Mg₄TeSe₃ (P4̄3m, no. 215)
functional: HSE06
calculated minimum direct band gap: 3.02 eV
calculated SOC-corrected band gap: 2.82 eV
mass per unit volume: 3.41 g cm⁻³
decomposition energy (negative if stable): 21 meV/atom

InSbSe₃ (R3m, no. 160)
functional: HSE06
calculated minimum direct band gap: 0.76 eV
calculated SOC-corrected band gap: 0.59 eV
measured: InSbSe3 (Pnma): band gap = 0.92 eV (optical measurement); InSbSe3 (α, orthorhombic): band gap = 1.1 eV

LuInO₃ (Pba2, no. 32), ISPIN = 1
functional: HSE06
calculated minimum direct band gap: 3.58 eV
mass per unit volume: 8.28 g cm⁻³
measured: LuInO3 (P63cm): density = 8.3 g/cm³

K₂TeO₃ (potassium tellurate(IV)) (P3̄, no. 147)
functional: HSE06
calculated minimum direct band gap: 4.98 eV
calculated SOC-corrected band gap: 4.76 eV